Formula & Space group & Case & Theory & Remark & Calculated energy gap [eV] & measured \\
\hline
1T-tin(IV) selenide & - & - & GW (G0W0 from PBE) & - & 0.74 & band gap 1.05 eV (approximate value) \\
monoclinic Pt$_7$NiGe$_4$Si$_4$ & Pm & - & DFT (PBEsol) & - & 0.00 & - \\
orthorhombic Ga2Ni2HfSr & Imm2 & at 0.5 GPa & WC & - & 0.00 & - \\
monoclinic ZnGeO$_2$ & C2/m & under 6 GPa & HSE06@PBE & - & 2.57 & - \\
hexagonal ordered W$_{0.5}$Mo$_{0.5}$Te$_2$ & P-6m2 & +1.6% strain along [1-100], no Poisson relaxation & PBE0@PBE & - & 1.75 & - \\
ordered WS$_{1.5}$Se$_{0.5}$ & - & isolated sheet, with the lattice vectors of Re$_2$S$_3$Se & HSE06 hybrid DFT & - & 2.32 & - \\
tetragonal ordered CaSn$_{0.5}$Ge$_{0.5}$F$_4$ & P4mm & under 4 GPa & GW (G0W0 from PBEsol) & - & 5.39 & - \\
monoclinic Ga$_3$B$_3$N$_5$As & Cm & +1.6% uniaxial deformation along [100] & HSE06@PBE & - & 1.41 & - \\
cubic KCdI$_3$ & Pm-3m & - & DFT (PBEsol) & - & 0.00 & - \\
monoclinic ordered W$_{0.5}$Mo$_{1.5}$N & Cm & - & r2SCAN meta-GGA & - & 0.00 & - \\
tetragonal ordered Hf$_{0.5}$Zr$_{0.5}$N & P4mm & under biaxial strain of +1% in the (001) plane & DFT (PBE) & - & 0.00 & - \\
MgAg2SiS4 & P1 & - & HSE06 hybrid DFT & - & 2.46 & - \\
orthorhombic Ba$_{10}$InAl$_{10}$Sb & Pmm2 & - & r2SCAN meta-GGA & - & 0.00 & - \\
CuGaW2O8 & P2 & - & PW91 & - & 0.53 & - \\
trigonal ordered WSe$_{0.5}$Te$_{1.5}$ & P-3m1 & P-3m1 atomic arrangement with 20% mixed pairs & HSEsol & - & 0.75 & - \\
rhombohedral Ru$_2$CoNi$_2$Si$_{10}$ & R3m & under 12 GPa & r2SCAN meta-GGA & - & 0.00 & - \\
trigonal Ga$_3$P$_2$Sb & P3m1 & with the lattice vectors of In$_3$P$_2$Sb & PBEsol+SOC & - & 0.00 & Ga3P2Sb (alloy, F-43m): band gap 1.65 eV (film) \\
t-elemental selenium & - & - & DFT-LDA & doubtful: it relaxed to a cell whose proportions differ from the given one's by over 8% & 0.21 & band gap 1.79 eV \\
orthorhombic AgNbO$_3$ (silver niobium oxide) & Cmcm & -0.5% uniaxial deformation along [001] & HSE06@PBE & - & 2.88 & unstrained AgNbO3 (perovskite): band gap 2.7 eV (approximate value) \\
orthorhombic ordered Hf$_{0.25}$Zr$_{0.75}$O$_2$ & C222 & - & HSE06@PBE & - & 6.01 & - \\
trigonal HfGeSi$_2$O$_8$ & P3m1 & under 4.5 GPa & HSE06@PBE & - & 6.13 & - \\
trigonal ordered NbSe$_{1.5}$Te$_{0.5}$ & P3m1 & under biaxial strain of -2% in the (0001) plane & PBE+D3(BJ) & - & 0.00 & - \\
trigonal Sc$_2$Ge$_2$Te$_5$ & P-3m1 & under biaxial strain of -0.8% in the (10-10) plane & r2SCAN meta-GGA & - & 0.67 & - \\
double perovskite barium calcium tungsten oxide & Fm-3m & under biaxial strain of +0.8% in the (001) plane & HSE06@PBE & - & 4.56 & unstrained Ba2CaWO6 (I4/m): band gap 3.6 eV (powder, diffuse reflectance) \\
tetragonal ordered Ga$_{0.6}$Al$_{0.4}$As$_{0.6}$Sb$_{0.4}$ & I-4m2 & under 3 GPa & DFT (PBE) & - & 0.37 & - \\
CdZnSSe & Pmm2 & +1.2% uniaxial strain along [010] & DFT (PBEsol) & - & 0.87 & Cd0.5Zn0.5S0.5Se0.5 (wurtzite, P63mc): band gap 2.43 eV (film, 300 K, optical transmission) \\
cubic Mg$_4$PbSiO$_8$ & F-43m & - & optB88-vdW & - & 1.41 & - \\
tetragonal Pd$_2$InSb & P4/mmm & - & DFT (PBEsol) & - & 0.00 & - \\
marcasite-type osmium diphosphide & - & -1% uniaxial deformation along [100] & HSE06 hybrid DFT & - & 1.52 & unstrained OsP2 (C18, Pnnm): band gap 1.2 eV \\
hexagonal diamond Si & P63/mmc & +1.2% uniaxial strain along [1-100] & HSE06@PBE & - & 0.83 & unstrained Si (4-layer polytype, P63/mmc): band gap 1.2 eV (optical transmission) \\
tetragonal ordered PbTi$_{0.5}$Hf$_{0.5}$O$_3$ & P4mm & - & HSE06 hybrid DFT & - & 2.87 & - \\
tetragonal La$_2$ScAlO$_6$ & P4/mmm & - & HSE06 hybrid DFT & - & 4.37 & - \\